When TaP₂ (tantalum diphosphide) [P6/mmm] is calculated with rev-vdW-DF2, the cell volume per atom is 14.8 Å³ per atom.

When WSiO4 [I41md] is calculated with DFT-PBEsol, the cell volume per atom is 9.4 Å³ per atom.

We ran DFT (LDA) on BaCaMo2O8 [I-4] and found that its cell volume per atom is 13.9 Å³ per atom.

When Si₃Se₄ [Pbam] (-0.8% uniaxial strain along [010]) is calculated with DFT-r2SCAN, the cell volume per atom is 21.9 Å³ per atom.

We ran optPBE-vdW on Pd₄Si [Cmmm] and found that its cell volume per atom is 15.7 Å³ per atom.

When AuSrSb [P-6m2] is calculated with AM05, the cell volume per atom is 28.0 Å³ per atom. In the lab, AuSrSb (P63/mmc) shows a volume of 27.40 Å³/atom (diffraction).

We ran DFT-HSE06 on Na₃Fr₂ICl₄ [Cm] and found that its cell volume per atom is 35.1 Å³ per atom.

We ran DFT-r2SCAN on CuSn [P6/mmm] and found that its cell volume per atom is 19.1 Å³ per atom. When CuSn (P63/mmc) is measured, the volume is 19.33 Å³/atom (diffraction).

We ran r²SCAN+rVV10 on In₂Al₂ZnCdO₈ [Cm] and found that its cell volume per atom is 11.6 Å³ per atom.

We ran r²SCAN+D4 on Bi₂CuAgS₂Te₂ [C2] and found that its cell volume per atom is 29.3 Å³ per atom.

When SrAg2SiS3Se [P1] is calculated with DFT-PBEsol, the cell volume per atom is 21.9 Å³ per atom.

When PdFe₂Nb₃ [P4/mmm] is calculated with DFT-r2SCAN (remark: doubtful: the cells may be in different spin or electronic states, so their differences needn't come from the stated change), the cell volume per atom is 15.2 Å³ per atom.

When MnFe₃Ta₂ [R-3m] is calculated with DFT-HSE06, the cell volume per atom is 14.4 Å³ per atom.

We ran DFT-r2SCAN on Pb₂ScLiO₆ [R3] (-0.8% uniaxial strain along [11-20]) and found that its cell volume per atom is 12.5 Å³ per atom.

When HgCs₂S₂ [I4/mmm] is calculated with DFT-PBEsol, the cell volume per atom is 41.7 Å³ per atom.

When Cu₂AgIr [P4/mmm] is calculated with DFT-r2SCAN, the cell volume per atom is 13.7 Å³ per atom.